formula  space group  case  method  remark  result  measured
Ba3CaSn2O9  No. 164  -  BEEF-vdW  -  density of states N(E) averaged over approximately EF ± 0.4 eV 0.840 states/eV per atom  -
Ru3Ni  No. 25  biaxial ε∥ = +1.5%, (001) plane  r2SCAN meta-GGA  -  atomic volume 13.1 Å³ per atom  -
Co5Cu2  No. 71  -  HSE06 hybrid DFT  -  computed band gap 0.00 eV  -
YO2  I41/amd  -  TPSS  -  density of states N(E) averaged over approximately EF ± 0.2 eV 2.147 states/eV per atom  -
HfTiS2Se2  P-3m1  +1% biaxial strain in the (0001) plane, other dimensions held  rev-vdW-DF2  -  density of states N(E) averaged over approximately EF ± 0.2 eV 0.272 states/eV per atom; E_strain 1.537 meV atom⁻¹; avg. in-plane stress (+ = tension) 1.361 GPa  -
Rh4NiAl5  No. 123  -  vdW-DF-C09  -  density of states N(E) averaged over approximately EF ± 0.2 eV 0.372 states/eV per atom  -
MnPb4  No. 69  biaxial ε∥ = +2%, (001) plane  r2SCAN meta-GGA  not the ground state; doubtful: the average over energy may be far from the value at the Fermi level itself, and can even change the other way  density of states N(E) averaged over approximately EF ± 0.4 eV 0.598 states/eV per atom  -
CaFeSi2O6  No. 15  FM ordering  LDA+U  -  maximum site-projected spin moment 3.608 μ_B  -
LaRuMnSi2  F222  -  MACE-MPA-0 (machine-learned potential)  -  G_Hill 56.02 GPa; E_VRH 142.6 GPa; maximum zone-centre vibrational frequency of the computational cell 319.6 cm-1; ΔE vs. I-4m2 order 5.609 meV atom⁻¹; VRH Poisson's ratio 0.273; vL (polycrystal) 5.239 km/s  -
Co3Sn2S2  No. 166  -  DFT (PBEsol)  -  unit cell dimension a 5.296 Å; c lattice constant 12.97 Å; mass density 7.564 g/cm³; ⟨dNN⟩ 2.287 Å  a = 5.367 Å (rhombohedral), density = 7.23 g/cm³ (rhombohedral, calculated from lattice parameters)
Sr3CoC3P2N  No. 6  -  HSE06 hybrid DFT  doubtful  directional harmonic mean hole mass ⟨1/mh*⟩⁻¹ 1.204 m_e  -
Al2GeS  No. 122  at 4 GPa  SCAN  -  atomic volume 20.8 Å³ per atom  -
PtCo3Al4  No. 123  -  DFT (PBEsol)  -  density of states N(E) averaged over approximately EF ± 0.2 eV 0.340 states/eV per atom; G_Hill 108.4 GPa; E_VRH 274.7 GPa; single-crystal elastic constant C11 358.9 GPa; single-crystal elastic constant C12 88.62 GPa; single-crystal elastic constant C13 152.9 GPa  -
WAs  No. 63  -  r2SCAN meta-GGA  -  atomic volume 15.9 Å³ per atom  -
ScIn3S6  No. 148  biaxial ε∥ = -0.5%, (10-10) plane  HSE06 hybrid DFT  -  computed direct band gap 2.273 eV  -
PtCu3  No. 129  biaxial ε∥ = -1.2%, (001) plane  r2SCAN meta-GGA  -  εzz (z normal to the (001) plane) 2.114 %  -
C3H5AuClN  No. 11  -  HSE06+D3  -  unit cell dimension a 4.442 Å; cell parameter along the b axis 6.378 Å; c lattice constant 10.06 Å; mass density 3.359 g/cm³; ⟨dNN⟩ 1.285 Å; interaxial angle β in the conventional cell 93.78 °  a = 4.463, b = 6.301, c = 10.063 Å (single crystal, 203 K, single-crystal X-ray diffraction, on the paper's own axes)
Zn5SeTe4  Cm  +3% uniaxial strain along [001], other dimensions held  CHGNet 0.3.0 (machine-learned potential)  -  E_strain 5.212 meV atom⁻¹; axial stress under uniaxial loading (tensile positive) 1.857 GPa  -
AuInSb  No. 107  -  rev-vdW-DF2  -  computed band gap 0.00 eV  -
Tl2SnSeTe  No. 11  -  MS2  -  ΔEf -0.29 eV per atom  -
H6FeO3F3  No. 160  -  LDA+U  not the ground state  magnetization M 0.38 μB/atom  -
Fe10Ga5Sn  No. 71  -  PET-OMat-S (machine-learned potential)  -  ΔEf -0.03 eV per atom  -
TlMnF3  No. 221  [001] axis strained uniaxially by -2%  LDA+U  -  magnetization M 0.00 μB/atom  -
TiWCSi  No. 160  biaxial ε∥ = +2.4%, (0001) plane  AM05  -  computed band gap 0.00 eV  -
Fr3HBr2  No. 164  -  DFT (PBEsol)  -  single-crystal elastic constant C33 16.06 GPa; single-crystal elastic constant C44 9.20 GPa; VRH Poisson's ratio 0.282; vL (polycrystal) 1.817 km/s; polycrystalline shear wave velocity 1.002 km/s; Debye temperature from elastic wave velocities 94.31 K  -
TaWZr2S8  No. 156  -  HSE06+D3(BJ)  -  density of states N(E) averaged over approximately EF ± 0.4 eV 0.221 states/eV per atom  -
arsenopyrite-type IrN2  -  biaxial ε∥ = -2.25%, (100) plane  r2SCAN meta-GGA  -  avg. in-plane stress (+ = tension) -23.33 GPa  -
C2HgN2  No. 122  -  HSE06+D3  -  computed band gap 6.26 eV  -
NbMo  No. 12  -  HSE06 hybrid DFT  without LO-TO splitting  highest phonon wavenumber at q = 0 (without LO–TO splitting) 255 cm-1  -
K2PbCd2Te4  No. 12  [100] axis strained uniaxially by +2%  r2SCAN meta-GGA  -  atomic volume 36.4 Å³ per atom  -
NiAg5In4  No. 12  biaxial ε∥ = +2.4%, (001) plane  DFT (PBEsol)  -  density of states N(E) averaged over approximately EF ± 0.2 eV 0.455 states/eV per atom; avg. in-plane stress (+ = tension) 2.244 GPa  -
C14H6Br2O2  No. 2  at 6 GPa  PET-OMat-S+D3(BJ) (machine-learned potential)  -  atomic volume 9.3 Å³ per atom  C14H6Br2O2 (P-1) at ambient pressure: volume = 11.91 Å³/atom (100 K, diffraction)